Calculated properties

## In2Te (P-3m1), (0001) facet, 5.5 Å slab
DFT (r2SCAN) results
calculated E_gap: 1.03 eV

## IrPtGe2 (P21/m), (010) surface, 3.7 Å film
hybrid DFT (HSE06) results
calculated E_gap: 0.00 eV

## Ca2SiO4 (C2/c), (001) surface, 14.9 Å film
HISS results
calculated E_gap: 6.39 eV

## CoSnF6 (R-3), (10-10) surface, 6.0 Å film
hybrid DFT (HSE06) results
calculated E_gap: 3.92 eV

## ordered W0.5Mo0.5S2 (Cmm2), free-standing 2D crystal, 4 layers thick
HSEsol results
calculated E_gap: 1.57 eV
experiment: W0.5Mo0.5S2 (alloy, P63/mmc): band gap = 2.2 eV (1 layer, 300 K, scanning tunnelling spectroscopy)

## ordered SnS1.6Se0.4 (C2/m)
HSE12+SOC results
remark: doubtful: the k-points may have missed a band edge, or a crossing of bands
calculated E_gap: 1.99 eV
experiment: SnS1.6Se0.4 (alloy, P-3m1): band gap = 1.9 eV (300 K, piezoreflectance)

## SrNi2Si (Pmmn), (1 0 0) facet, 6.0 Å slab
DFT (r2SCAN) results
calculated E_gap: 0.00 eV

## CuCoCl3Br (P1)
DFT (r2SCAN) results
calculated E_gap: 0.00 eV

## Pt2NiSi4 (R-3m), (11-20) facet, 7.5 Å slab
hybrid DFT (HSE06) results
calculated E_gap: 0.00 eV

## Ta5W6Mo (Immm), (0 0 1) facet, 13.5 Å slab
DFT (LDA) results
calculated E_gap: 0.00 eV

## Si2GeSn (P2/m), (100) surface, 13.3 Å film, hydrogen-capped
HISS+SOC results
calculated E_gap: 0.88 eV

## Cd4ZnS4Se (Imm2), (0 1 0) facet, 4.1 Å slab
hybrid DFT (HSE06) results
calculated E_gap: 2.93 eV